Computed values

Calculations on trigonal CaCd2Sb2 (P-3m1, No. 164) (external pressure of 6 GPa) with DFT (PBEsol) (remark: doubtful) yield a Tr(κL)/3 at 300 K of 2.342 W m⁻¹ K⁻¹, a lattice thermal conductivity perpendicular to the c axis at 300 K of 2.361 W m⁻¹ K⁻¹, a κph ∥ c at 300 K of 2.304 W m⁻¹ K⁻¹ and an average κL at 300 K (isotopically pure) of 2.354 W m⁻¹ K⁻¹. Measurements on CaCd2Sb2 (P-3m1) at ambient pressure find a thermal conductivity of 1.06 W/(m K) (295 K, less the electrons' part, measured total less a negligible Wiedemann-Franz part). Calculations on cubic calcium gallate (CaGa2O4) (Fd-3m, No. 227) with r2SCAN meta-GGA yield a Tr(κL)/3 at 300 K of 7.004 W m⁻¹ K⁻¹ and an average κL at 300 K (isotopically pure) of 7.026 W m⁻¹ K⁻¹. With PET-OMat-S (machine-learned potential), we obtain for tetragonal ordered Ga0.5Al0.5N (P4/nmm, No. 129) (external pressure of 4 GPa) a Tr(κL)/3 at 300 K of 15.94 W m⁻¹ K⁻¹, a lattice thermal conductivity perpendicular to the c axis at 300 K of 16.91 W m⁻¹ K⁻¹, a κph ∥ c at 300 K of 14.00 W m⁻¹ K⁻¹ and an average κL at 300 K (isotopically pure) of 16.03 W m⁻¹ K⁻¹. Calculations on TiPtSi (F-43m) with PET-MAD-S 1.6 (machine-learned potential) yield a Tr(κL)/3 at 300 K of 37.95 W m⁻¹ K⁻¹ and an average κL at 300 K (isotopically pure) of 39.35 W m⁻¹ K⁻¹. With PET-MAD-S 1.6 (machine-learned potential), we obtain for ZrGeO4 (I41/amd) (-0.5% biaxial strain in the (001) plane) a Tr(κL)/3 at 300 K of 16.30 W m⁻¹ K⁻¹, a lattice thermal conductivity perpendicular to the c axis at 300 K of 14.87 W m⁻¹ K⁻¹, a κph ∥ c at 300 K of 19.15 W m⁻¹ K⁻¹ and an average κL at 300 K (isotopically pure) of 16.62 W m⁻¹ K⁻¹. With r2SCAN meta-GGA, we obtain for hexagonal RbZnP (P63/mmc, No. 194) a Tr(κL)/3 at 300 K of 4.574 W m⁻¹ K⁻¹, a lattice thermal conductivity perpendicular to the c axis at 300 K of 5.887 W m⁻¹ K⁻¹, a κph ∥ c at 300 K of 1.948 W m⁻¹ K⁻¹ and an average κL at 300 K (isotopically pure) of 4.800 W m⁻¹ K⁻¹. Calculations on trigonal MgCd2S3 (P-3m1, No. 164) ((0001) biaxial strain, ε = -0.5%) with PET-OMAD-S (machine-learned potential) yield a Tr(κL)/3 at 300 K of 1.963 W m⁻¹ K⁻¹, a lattice thermal conductivity perpendicular to the c axis at 300 K of 2.029 W m⁻¹ K⁻¹, a κph ∥ c at 300 K of 1.831 W m⁻¹ K⁻¹ and an average κL at 300 K (isotopically pure) of 1.971 W m⁻¹ K⁻¹. Calculations on tetragonal ordered GaP0.75Sb0.25 (I-42m, No. 121) with PET-OMat-S (machine-learned potential) yield a Tr(κL)/3 at 300 K of 27.66 W m⁻¹ K⁻¹, a lattice thermal conductivity perpendicular to the c axis at 300 K of 29.28 W m⁻¹ K⁻¹, a κph ∥ c at 300 K of 24.43 W m⁻¹ K⁻¹ and an average κL at 300 K (isotopically pure) of 28.96 W m⁻¹ K⁻¹. Calculations on orthorhombic tin (Sn) (Cmcm, No. 63) with PET-OMat-S (machine-learned potential) yield a Tr(κL)/3 at 300 K of 5.748 W m⁻¹ K⁻¹ and an average κL at 300 K (isotopically pure) of 5.882 W m⁻¹ K⁻¹. Measurements on Sn (I41/amd) find a thermal conductivity of 62.2 W/(m K) (solid metal). With PET-OMat-S (machine-learned potential), we obtain for tetragonal ordered AlP0.8As0.2 (I-4m2, No. 119) (external pressure of 4 GPa) a Tr(κL)/3 at 300 K of 41.21 W m⁻¹ K⁻¹, a lattice thermal conductivity perpendicular to the c axis at 300 K of 48.38 W m⁻¹ K⁻¹ and an average κL at 300 K (isotopically pure) of 41.21 W m⁻¹ K⁻¹. Calculations on monoclinic SnSi2 (C2/m, No. 12) with PET-OMat-S (machine-learned potential) yield a Tr(κL)/3 at 300 K of 27.94 W m⁻¹ K⁻¹ and an average κL at 300 K (isotopically pure) of 30.31 W m⁻¹ K⁻¹. With rev-vdW-DF2, we obtain for rhombohedral calcium iodide (CaI2) (R-3m, No. 166) (remark: doubtful: two programs disagree under rev-vdW-DF2) a Tr(κL)/3 at 300 K of 2.154 W m⁻¹ K⁻¹, a lattice thermal conductivity perpendicular to the c axis at 300 K of 2.862 W m⁻¹ K⁻¹, a κph ∥ c at 300 K of 0.737 W m⁻¹ K⁻¹ and an average κL at 300 K (isotopically pure) of 2.161 W m⁻¹ K⁻¹. Calculations on spinel zinc gallate (Fd-3m, No. 227) (external pressure of 1.5 GPa) with r2SCAN meta-GGA yield a Tr(κL)/3 at 300 K of 27.11 W m⁻¹ K⁻¹ and an average κL at 300 K (isotopically pure) of 27.60 W m⁻¹ K⁻¹. In experiments on ZnGa2O4 (Fd-3m) at ambient pressure, the thermal conductivity is 19.46 W/(m K) (polycrystal, 295 K). With r2SCAN meta-GGA, we obtain for cubic LiHfRhSi (F-43m, No. 216) a Tr(κL)/3 at 300 K of 16.85 W m⁻¹ K⁻¹ and an average κL at 300 K (isotopically pure) of 17.06 W m⁻¹ K⁻¹. With PET-OMAD-S+D3(BJ) (machine-learned potential), we obtain for hexagonal cesium magnesium bromide (CsMgBr3) (P63/mmc, No. 194) a Tr(κL)/3 at 300 K of 0.880 W m⁻¹ K⁻¹, a lattice thermal conductivity perpendicular to the c axis at 300 K of 0.449 W m⁻¹ K⁻¹, a κph ∥ c at 300 K of 1.743 W m⁻¹ K⁻¹ and an average κL at 300 K (isotopically pure) of 0.891 W m⁻¹ K⁻¹. With r2SCAN meta-GGA, we obtain for trigonal ordered ZnS0.5Se0.5 (P3m1, No. 156) (external pressure of 1 GPa) a Tr(κL)/3 at 300 K of 18.05 W m⁻¹ K⁻¹, a lattice thermal conductivity perpendicular to the c axis at 300 K of 18.65 W m⁻¹ K⁻¹, a κph ∥ c at 300 K of 16.85 W m⁻¹ K⁻¹ and an average κL at 300 K (isotopically pure) of 19.02 W m⁻¹ K⁻¹. Calculations on tetragonal K2NaLiSe2 (P-4m2, No. 115) with r2SCAN meta-GGA yield a Tr(κL)/3 at 300 K of 1.403 W m⁻¹ K⁻¹, a lattice thermal conductivity perpendicular to the c axis at 300 K of 1.532 W m⁻¹ K⁻¹, a κph ∥ c at 300 K of 1.145 W m⁻¹ K⁻¹ and an average κL at 300 K (isotopically pure) of 1.415 W m⁻¹ K⁻¹. Calculations on Ba3P2O8 (R-3m) with PET-OMAD-S (machine-learned potential) yield a Tr(κL)/3 at 300 K of 1.587 W m⁻¹ K⁻¹, a lattice thermal conductivity perpendicular to the c axis at 300 K of 1.425 W m⁻¹ K⁻¹, a κph ∥ c at 300 K of 1.911 W m⁻¹ K⁻¹ and an average κL at 300 K (isotopically pure) of 1.591 W m⁻¹ K⁻¹. With PET-OMat-S (machine-learned potential), we obtain for ilmenite cadmium metastannate (R-3, No. 148) a Tr(κL)/3 at 300 K of 6.019 W m⁻¹ K⁻¹, a lattice thermal conductivity perpendicular to the c axis at 300 K of 6.568 W m⁻¹ K⁻¹, a κph ∥ c at 300 K of 4.920 W m⁻¹ K⁻¹ and an average κL at 300 K (isotopically pure) of 6.099 W m⁻¹ K⁻¹. Calculations on trigonal ordered AlP0.5As0.5 (P3m1, No. 156) (external pressure of 2 GPa) with PET-MAD-S 1.6 (machine-learned potential) yield a Tr(κL)/3 at 300 K of 67.32 W m⁻¹ K⁻¹, a lattice thermal conductivity perpendicular to the c axis at 300 K of 74.41 W m⁻¹ K⁻¹, a κph ∥ c at 300 K of 53.14 W m⁻¹ K⁻¹ and an average κL at 300 K (isotopically pure) of 67.32 W m⁻¹ K⁻¹. Calculations on cadmium telluride (CdTe) (+1.5% uniaxial strain parallel to [110]) with PET-OMat-S (machine-learned potential) (remark: doubtful) yield a Tr(κL)/3 at 300 K of 5.759 W m⁻¹ K⁻¹ and an average κL at 300 K (isotopically pure) of 5.857 W m⁻¹ K⁻¹. In experiments on unstrained CdTe (F-43m), the thermal conductivity is 7.5 W/(m K) (300 K). With PET-OMat-S (machine-learned potential), we obtain for tetragonal Al2TeSe4 (I4/m, No. 87) (external pressure of 0.5 GPa) a Tr(κL)/3 at 300 K of 4.758 W m⁻¹ K⁻¹, a lattice thermal conductivity perpendicular to the c axis at 300 K of 4.199 W m⁻¹ K⁻¹, a κph ∥ c at 300 K of 5.875 W m⁻¹ K⁻¹ and an average κL at 300 K (isotopically pure) of 4.879 W m⁻¹ K⁻¹. With DFT (PBEsol), we obtain for antifluorite Na2Se (Fm-3m) a Tr(κL)/3 at 300 K of 4.556 W m⁻¹ K⁻¹ and an average κL at 300 K (isotopically pure) of 4.607 W m⁻¹ K⁻¹. Calculations on monoclinic strontium peroxide (SrO2) (C2/c, No. 15) with PET-OMat-S (machine-learned potential) yield a Tr(κL)/3 at 300 K of 5.402 W m⁻¹ K⁻¹ and an average κL at 300 K (isotopically pure) of 5.413 W m⁻¹ K⁻¹. Calculations on GeSiO4 (Pmmm) with PET-MAD-S 1.6 (machine-learned potential) yield a Tr(κL)/3 at 300 K of 38.27 W m⁻¹ K⁻¹ and an average κL at 300 K (isotopically pure) of 39.96 W m⁻¹ K⁻¹. With PET-MAD-S 1.6 (machine-learned potential), we obtain for Al6P5As (C222) (+1.6% uniaxial strain along [010]) a Tr(κL)/3 at 300 K of 50.30 W m⁻¹ K⁻¹ and an average κL at 300 K (isotopically pure) of 50.30 W m⁻¹ K⁻¹. Calculations on monoclinic TiSi3O8 (P2/m, No. 10) with PET-OMat-S (machine-learned potential) yield a Tr(κL)/3 at 300 K of 22.30 W m⁻¹ K⁻¹ and an average κL at 300 K (isotopically pure) of 22.50 W m⁻¹ K⁻¹. With DFT (PBEsol), we obtain for anatase hafnium oxide (remark: doubtful: two programs disagree under PBEsol) a Tr(κL)/3 at 300 K of 16.79 W m⁻¹ K⁻¹, a lattice thermal conductivity perpendicular to the c axis at 300 K of 21.11 W m⁻¹ K⁻¹, a κph ∥ c at 300 K of 8.132 W m⁻¹ K⁻¹ and an average κL at 300 K (isotopically pure) of 16.85 W m⁻¹ K⁻¹. As measured, HfO2 (monoclinic, P21/c) has a thermal conductivity of 1.14 W/(m K). As measured, HfO2 (phase not stated) has a thermal conductivity of 1.14 W/(m K) (298 to 698 K). With PET-OMAD-S (machine-learned potential), we obtain for BN (F-43m) (+1% biaxial strain in the (111) plane) a Tr(κL)/3 at 300 K of 745.4 W m⁻¹ K⁻¹, a lattice thermal conductivity perpendicular to the c axis at 300 K of 741.3 W m⁻¹ K⁻¹, a κph ∥ c at 300 K of 753.5 W m⁻¹ K⁻¹ and an average κL at 300 K (isotopically pure) of 1427 W m⁻¹ K⁻¹. In experiments on unstrained BN (F-43m), the thermal conductivity is 760 W/(m K) (300 K). In experiments on unstrained BN (cubic, F-43m), the thermal conductivity is 760 W/(m K) (300 K). In experiments on unstrained BN (zinc blende, F-43m), the thermal conductivity is 7.4 W/(cm K), or 740 W/(m K) (300 K, highest experimentally achieved). With DFT (PBEsol), we obtain for Mg2TeSe (P4/nmm) (4 + 4 superlattice) a Tr(κL)/3 at 300 K of 2.537 W m⁻¹ K⁻¹, a lattice thermal conductivity perpendicular to the c axis at 300 K of 2.680 W m⁻¹ K⁻¹, a κph ∥ c at 300 K of 2.252 W m⁻¹ K⁻¹ and an average κL at 300 K (isotopically pure) of 2.563 W m⁻¹ K⁻¹. Calculations on B4 magnesium oxide with PET-MAD-S 1.6 (machine-learned potential) yield a Tr(κL)/3 at 300 K of 99.44 W m⁻¹ K⁻¹, a lattice thermal conductivity perpendicular to the c axis at 300 K of 91.91 W m⁻¹ K⁻¹, a κph ∥ c at 300 K of 114.5 W m⁻¹ K⁻¹ and an average κL at 300 K (isotopically pure) of 109.8 W m⁻¹ K⁻¹. In experiments on MgO (Fm-3m), the thermal conductivity is 60 W/(m K) (295 K) and the thermal conductivity is 36 W/(m K) (approximate value). In experiments on MgO (cubic, Fm-3m), the thermal conductivity is 36 W/(m K). With PET-OMAD-S (machine-learned potential), we obtain for zircon-type bismuth vanadate a Tr(κL)/3 at 300 K of 2.260 W m⁻¹ K⁻¹, a lattice thermal conductivity perpendicular to the c axis at 300 K of 1.721 W m⁻¹ K⁻¹, a κph ∥ c at 300 K of 3.336 W m⁻¹ K⁻¹ and an average κL at 300 K (isotopically pure) of 2.261 W m⁻¹ K⁻¹. When BiVO4 (C2/c) is measured, the thermal conductivity is 1.74 W/(m K) (polycrystal, 96% dense, 295 K, laser flash diffusivity with DSC heat capacity).